Compound	Symmetry	Method	Result	expt.
Bi₂CrSbS₆	P2₁/m	r2SCAN+rVV10	density 5.81 g/cm³; energy above competing phases 18 meV/atom; cohesive energy 3.57 eV/atom	-
CaZn₃S₄	Pmn2₁	r2SCAN	computed least direct gap 2.38 eV	-
NiSi₂O₆	P4₂/mnm	r2SCAN	volume 8.1 Å³/atom	-
ThFe₂GeC	P4mm	r2SCAN	volume 16.8 Å³/atom	-
Al₆ON₃	P3m1	r2SCAN	density 3.10 g/cm³; energy above competing phases 61 meV/atom; cohesive energy 5.34 eV/atom; states at Fermi level 0.09 per eV per atom	-
TiNb2S4	Pmma	HSE06	computed least direct gap 0.76 eV	-
calcium metasilicate	R-3	HSE06	computed band gap 6.21 eV	-
Mo2Te3	R-3	r2SCAN+rVV10	density 7.59 g/cm³; energy above competing phases 103 meV/atom; cohesive energy 4.10 eV/atom; states at Fermi level 0.29 per eV per atom	-
Cu₄VO₄	Pban	r2SCAN+U	density 6.29 g/cm³; energy above competing phases 87 meV/atom	-
HfAgIn	F-43m	r2SCAN	volume 22.1 Å³/atom	-
MnAlZrO5	P21/c	r2SCAN+U	volume 10.2 Å³/atom	-
BeB₂N₂	Pnnm	r2SCAN	volume 6.3 Å³/atom	-
diindium tritelluride	Cc	r2SCAN+rVV10	density 5.66 g/cm³; energy above competing phases -7 meV/atom; cohesive energy 2.98 eV/atom	In2Te3 (F-43m): cohesive energy = 2.72 eV per atom (heats of formation); In2Te3 (cubic, F-43m): density = 5.75 g/cm³ (298 K)
Si2Sb2Te	P-6m2	r2SCAN+rVV10	formation energy 0.22 eV/atom	-
Fe3Al8	Cmcm	r2SCAN	largest atomic moment 1.30 μB; magnetisation 0.00 T; size of the spin polarisation at Fermi level 0.00 %	-
ScSb₃S₆	P2₁/m	r2SCAN+rVV10	volume 23.8 Å³/atom	-
MoGa₂B	Cmmm	r2SCAN	net magnetic moment 0.00 μB/atom	-
CrTiF₇	C222₁	r2SCAN+U+rVV10	formation energy -3.30 eV/atom	-
(11-2)-oriented CeMnFeB₆ surface	C2/m	r2SCAN	work function 3.45 eV	-
(011)-oriented Cr₂Te₂S surface	Pbcn	r2SCAN+rVV10	surface energy 0.78 J/m2	-
YFeInGaN₄	P2₁	r2SCAN	computed least direct gap 1.68 eV	-
MnIr₄Ga	P-3m1	r2SCAN	volume 14.0 Å³/atom	-
trigonal magnesium bismuthide	-	r2SCAN+rVV10	shear modulus 19 GPa; Young's modulus 49 GPa	shear modulus = 13.4 GPa (resonant ultrasound spectroscopy), Young's modulus = 36 GPa (by resonant ultrasound spectroscopy)
Li₃PdTe₂	Immm	r2SCAN	shear modulus 15 GPa; Young's modulus 39 GPa	-
NaBeSb	P4/nmm	r2SCAN	formation energy -0.26 eV/atom	-
BiRuTaO₇	P6₃mc	r2SCAN+rVV10	formation energy -1.67 eV/atom	-
SiSe₃	P2₁/c	r2SCAN+rVV10	net magnetic moment 0.00 μB/atom	-
Rb4NaGeO3(NH)(NH2)	P-1	HSE06	computed band gap 3.33 eV	-
Li₂TlBi	P6₃/mmc	r2SCAN+rVV10	density 7.87 g/cm³; energy above competing phases 62 meV/atom; cohesive energy 2.40 eV/atom; states at Fermi level 0.07 per eV per atom	-
MoPdAg₂	P2/m	r2SCAN	formation energy -0.03 eV/atom	-
MgRu	P321	r2SCAN	formation energy -0.07 eV/atom	-
CsBi₂VO₆	Pca2₁	G0W0 with spin-orbit coupling	computed band gap 4.05 eV	-